DFT results

Task: estimate the DFT-r2SCAN result for YMg2Cu9 (P63/mmc).
Answer: calculated bandgap 0.0 eV
Experiment gives YMg2Cu9 (P63/mmc) a band gap of 0 eV (a metal, no gap).

Q: What does HSE06+D3 give for Pb2HgO2F2 (C2/m, #12)?
A: The calculated bandgap is 3.7 eV.

Q: What does DFT-r2SCAN give for YSc2Si4 (Cmcm)?
A: The calculated bandgap is 0.0 eV.

Q: What does r²SCANh give for mercury cadmium iron oxide (Hg11Cd12FeO24) (C2/m, #12)?
A: The calculated bandgap is 1.4 eV.